Crystal & Space group & experiment & Functional & V/N [Å3/atom] \\
\hline
Cr$_2$PbTl$_2$O$_8$ & R-3m, #166 & - & r2SCAN+rVV10 & 15.4 \\
KMnBiTe & Cmmm & - & DFT (PBE) & 32.9 \\
Rb3SbTe4 & I-43m & - & DFT (r2SCAN) & 43.4 \\
CdPd$_2$Ca & Cmcm, #63 & - & DFT (r2SCAN) & 20.3 \\
HfOsB & Pnma & - & DFT (PBE) & 13.5 \\
RuNbO4 & Pc & - & DFT (r2SCAN) & 15.3 \\
RhKCs$_2$F$_6$ & Fm-3m, #225 & - & r2SCAN+rVV10 & 18.1 \\
CrB3O6 & P63/m & - & r2SCAN+U & 11.0 \\
YPtSn & P-62m & - & DFT (r2SCAN) & 21.6 \\
C14 HfFe2 & P63/mmc & - & DFT (PBE) & 14.2 \\
FeCaF$_4$ & I4/mcm, #140 & - & r2SCAN+U & 12.7 \\
germanium diiodide & P6$_3$mc, #186 & GeI2 (P-6m2): volume = 32.94 Å³/atom (diffraction) & r2SCAN+rVV10 & 35.5 \\